Calculated properties

At the HSE06 level, CaAlSiO4F (No. 15) shows a ΔH_f of -3.28 eV atom⁻¹. When it is measured, the formation enthalpy is -2733 kJ/mol (298.15 K, thermodynamic retrieval using the calorimetric entropy).
According to MACE-MPA-0 (machine-learned potential), Y3ScGe8 (No. 21) has a ΔH_f of -0.47 eV atom⁻¹.
According to HSE06, La2AgP2O (No. 12) has a ΔH_f of -1.82 eV atom⁻¹.
According to MS-PBEl, InSn2Te4 (I-42d) (remark: doubtful: it includes the strain energy of another functional's geometry) has a ΔH_f of -0.20 eV atom⁻¹.
At the PBEsol level, Pt5Ni4 (No. 139) shows a ΔH_f of -0.05 eV atom⁻¹.
At the LDA level, AgTeI (No. 12) (remark: doubtful: it includes the strain energy of another functional's geometry) shows a ΔH_f of -0.22 eV atom⁻¹.
According to MACE-MPA-0+D3(BJ) (machine-learned potential), Sn2ZnO3 (Pmmn) has a ΔH_f of -1.35 eV atom⁻¹.
At the MACE-MPA-0 (machine-learned potential) level, BaSrInGaO5 (No. 8) shows a ΔH_f of -2.36 eV atom⁻¹.